[revPBE+D3] BiO4Ta (Pnna): unit-cell edge length a = 5.688 Å, lattice constant b = 11.783 Å, c lattice constant = 4.987 Å; vs experiment: a = 5.638, b = 11.773, c = 4.961 Å (diffraction, on the paper's own axes)
[DFT (r2SCAN)] half-Heusler HfPdSn (F-43m): unit-cell edge length a = 6.323 Å; vs experiment: a = 6.299 Å (diffraction)
[DFT-PBE] wurtzite-stannite CdCu2GeS4: unit-cell edge length a = 7.772 Å, lattice constant b = 6.616 Å, c lattice constant = 6.352 Å; vs experiment: a = 7.702, b = 6.549, c = 6.293 Å (orthorhombic wurtzite-like, diffraction, on the paper's own axes)
[AM05] tetragonal BaO3Ti: unit-cell edge length a = 3.955 Å, c lattice constant = 4.086 Å; vs experiment: a = 3.992, c = 4.036 Å (tetragonal, bulk)
[LAK] In3Lu5 (P63/mcm): unit-cell edge length a = 8.972 Å, c lattice constant = 6.441 Å
[DFT-PBE] Rb4Ge(P2S6)2 (C2/c): unit-cell edge length a = 12.920 Å, lattice constant b = 8.405 Å, c lattice constant = 24.288 Å, angle between the a and c axes = 101.82 °
[vdW-DF2] β-AlCo: unit-cell edge length a = 2.891 Å; vs experiment: a = 2.86 Å
[optB86b-vdW] monoclinic GeP (C2/m): unit-cell edge length a = 15.033 Å, lattice constant b = 3.673 Å, c lattice constant = 9.176 Å, angle between the a and c axes = 99.87 °; vs experiment: a = 15.14, b = 3.638, c = 9.19 Å (on the paper's own axes)